DFT results

magnesium cadmium zinc telluride MgCd2ZnTe4 (Cm) by optB88-vdW -> theoretical VBM–CBM gap 0.99 eV
HCrO2 (Pm) by RPBE -> theoretical VBM–CBM gap 1.88 eV [experiment: HCrO2 (phase not stated): optical gap 3.0 eV (n-type inner layer of passive film on Cr, pH 8.5 buffer, photocurrent spectroscopy)]
beta-silicon nitride (P6_3/m), P63/m starting geometry by PBE0@PBE -> theoretical VBM–CBM gap 6.48 eV [experiment: Si3N4 (amorphous): band gap 5.0 eV (stoichiometric)]
wurtzite copper(I) chloride (P6_3mc) by revPBE -> V/N 21.7 Å3/atom [experiment: volume 21.25 Å³/atom (diffraction)]